Computed values

FeO (space group C2/c), pH: 7; a Pourbaix diagram (r2SCAN+U, with tabulated energies of ions and oxides); driving force to decompose in water at pH 7 and 1.23 V 0.62 eV per atom; share of its atoms other than O and H that dissolve or leave as gas at pH 7 and 1.23 V 0.00 %; volume of the solids with oxygen that it turns into at pH 7 and 1.23 V, over its own 1.2
KMgPO4·6H2O (space group Pmn21), pH: 7; a Pourbaix diagram (r2SCAN, with tabulated energies of ions and oxides); driving force to decompose in water at pH 7 and 1.23 V 0.01 eV per atom; share of its atoms other than O and H that dissolve or leave as gas at pH 7 and 1.23 V 100 %; volume of the solids with oxygen that it turns into at pH 7 and 1.23 V, over its own 0.0